crystal; space group; system; expt.; functional; remark; result
ZrPdAg; I4mm; -; -; HSE06 hybrid DFT; -; theoretical bandgap energy 0.0 eV
W5Si3; C2/c; W-site Cd (6-fold site), 1 in 20; -; PET-MAD-S 1.6 (machine-learned potential); -; substitution energy 2.9 eV
ordered LiTe0.5S1.5; P21/c; (001) face, 7.7 Å film; bulk LiTe0.5S1.5 (P21/c): optical gap = 1.95 eV (at an unstated temperature, from the optical absorption spectrum); HSE06 hybrid DFT; -; theoretical minimum direct energy gap 1.856 eV
V3Cr3W2; C2; -; -; TM; -; DOS near E_F (about ±0.4 eV) 0.749 states/eV per atom
ThSb; -; film, in (110) orientation,, about 11 Å thick, with Gd for the outermost Th; -; HSE06 hybrid DFT; -; magnetization M 2.0 μB/atom
Hf4ZrRh; P4/mmm; (110) face, 9.1 Å film; -; r2SCAN meta-GGA; -; work function φ 3.9 eV
Ag2B2SSe3; C2; (100) face, 9.0 Å film; -; HSE06 hybrid DFT; -; EA 3.7 eV
Fe6B2Si; Immm; neutral Fe vacancy (3-fold site), 36-atom cell, from the pure elements; -; TM; doubtful: it includes the strain energy of another functional's geometry; formation energy 2.0 eV
SnGe2N4; I-42d; -; -; HISS; -; "theoretical maximum bandgap in the neighbourhood of the Fermi energy 3.657 eV; theoretical E_LUMO − E_HOMO 3.657 eV"
TiCo4Pt; F-43m; neutral Co vacancy, 24-atom cell; -; r2SCAN+rVV10; doubtful; "DOS near E_F (about ±0.4 eV) 0.956 states/eV per atom; spin polarisation in the vicinity of the Fermi level -51.90 %; net spin magnetic moment per cell 23.8 μB; largest local magnetic moment (spin contribution) 1.887 μB"
Ti2CoIrAs2; P-4m2; -; -; RPA@r2SCAN; -; enthalpy of mixing ΔH_mix from the F-43m end members TiIrAs and TiCoAs 26.53 meV per atom
Ge5S6; C2/m; -; -; DFT (PBEsol); -; DOS near E_F (about ±0.4 eV) 0.343 states/eV per atom
Ge3Te4; -; film, in (001) orientation,, about 12 Å thick, with Se for the outermost Te; -; TM; doubtful; DOS near E_F (about ±0.2 eV) 0.417 states/eV per atom
Sc8Se6Te3S3; P2/m; -; -; r2SCAN+D3(BJ); -; "hole conductivity effective mass (directional harmonic mean) 0.367 m_e; enthalpy of mixing ΔH_mix from the R-3m end members Sc4Se3Te3 and Sc4Se3S3 21.45 meV per atom"
LuPt5P; P4/mmm; -; -; DFT (PBEsol); -; DOS near E_F (about ±0.4 eV) 0.241 states/eV per atom
Ta2Ti5WMo4; I4/mmm; -; -; DFT (PBEsol); -; V/N 16 Å³/atom
ordered WS1.5Te0.5; -; ultrathin sheet; -; HSE06+SOC; doubtful; EA 4.1 eV
Ti3IrO; I4/mcm; neutral Ti vacancy (14-fold site), 30-atom cell; -; HSE06 hybrid DFT; -; DOS near E_F (about ±0.4 eV) 0.425 states/eV per atom
CaMg2Cu2; I4/mmm; (100) face, 8.3 Å film; -; r2SCAN meta-GGA; -; surface energy per unit area 0.9 J m⁻²
WIrO6; Fm-3m; Mo substituting for W, 1 in 4; -; HSE06 hybrid DFT; doubtful; "spin polarisation in the vicinity of the Fermi level 37.32 %; net spin magnetic moment per cell 5.292 μB; largest local magnetic moment (spin contribution) 0.597 μB"
Pb2Sn2Se3Te; Pmmm; neutral Te-on-Sn antisite, 32-atom cell, from the pure elements; -; r2SCAN+SOC; doubtful: it includes the strain energy of another functional's geometry; formation energy 1.3 eV
FrLiPo; P4/nmm; -; -; r2SCAN+SOC; -; CBM effective mass 0.14 m_e
Zr3ScIr6In4; Pm; -; -; HSE06 hybrid DFT; doubtful: it includes the strain energy of another functional's geometry; enthalpy of mixing ΔH_mix from the R3m end members Sc2Ir3In2 and Zr2Ir3In2 3.516 meV per atom
Co2In3AgCu4; Amm2; -; -; DFT (PBEsol); -; theoretical bandgap energy 0.0 eV